Simulation summary

formula, symmetry, system, method, remark, average volume per atom [Å³ per atom], measured
FeCoPtNi, Pmmm, -1.2% biaxial strain parallel to (010), EAM (force field), -, 11.7, -
copper indium oxide (CuInO2), R-3m, pressurized to 20 GPa, PET-OMAD-S (machine-learned potential), -, 10.2, -
GdFe4Al8, I4/mmm, -, MACE-MPA-0 (machine-learned potential), -, 14.7, -
nickel subsulphide (Ni3S2), R32, -, r2SCAN+rVV10, -, 13.0, volume = 13.50 Å³/atom (diffraction)
Sn2TeSe, Pmc21, -, rVV10, -, 31.7, -
TiNbGe2Si2, C2, -, DFT-PBE, -, 15.4, -
NbW6, Fmmm, +0.5% uniaxial strain parallel to [001], DFT-PBE, -, 16.4, -
InAl3Sb4, Pm, pressurized to 0.5 GPa, PET-MAD-S 1.6 (machine-learned potential), -, 30.5, -
InAl5N5Sb, P3m1, +2% biaxial strain parallel to (0001), MACE-MPA-0 (machine-learned potential), -, 13.8, -
WMoSe4, P-3m1, +1.5% biaxial strain parallel to (0001), PET-OMAD-S+D3(BJ) (machine-learned potential), -, 19.2, -
InGaPSb, Pmm2, -1.6% biaxial strain parallel to (010), DFT-PBEsol, -, 26.3, -
RuIr, Pm-3m, -, DFT-PBE, -, 14.7, -
Rb3CuO2, R-3c, -, SevenNet-0 (machine-learned potential), -, 24.4, Rb3CuO2 (P21/c): volume = 23.79 Å³/atom (diffraction)
PrLuAgZn, P4mm, -, SevenNet-l3i5 (machine-learned potential), -, 24.0, -
TaNbSiGe, Pmm2, pressurized to 6 GPa, CHGNet 0.3.0 (machine-learned potential), doubtful: it relaxed to a cell whose proportions differ from the given one's by over 8%, 16.2, -
Cs2AgBiF6, Fm-3m, -, DFT-PBEsol, -, 20.7, -
Pb2HgSn2Te5, P4mm, -, DFT-PBEsol, -, 30.4, -
cesium hexaiodotellurate (Cs2TeI6), Fm-3m, +1% uniaxial strain parallel to [111], DFT-PBEsol, -, 43.7, -
cubic potassium hexachlorotellurate, -, -, DFT (LDA), -, 26.2, volume = 28.96 Å³/atom (diffraction)
W3MoSe8, Imm2, -2% biaxial strain parallel to (010), PET-MAD-S 1.6+D3(BJ) (machine-learned potential), -, 20.1, -
Sn2SSe, R-3m, -, DFT-PBE, -, 26.9, -
BiMn2SbO6, R3, +2.25% biaxial strain parallel to (0001), DFT-PBEsol, -, 12.4, -
MgSnCSe, R3m, -2.4% uniaxial strain parallel to [11-20], DFT-PBEsol, -, 21.4, -
face-centered cubic cobalt, -, -, DFT-PBEsol, -, 10.5, "volume = 11.13 Å³/atom (291 K, diffraction)"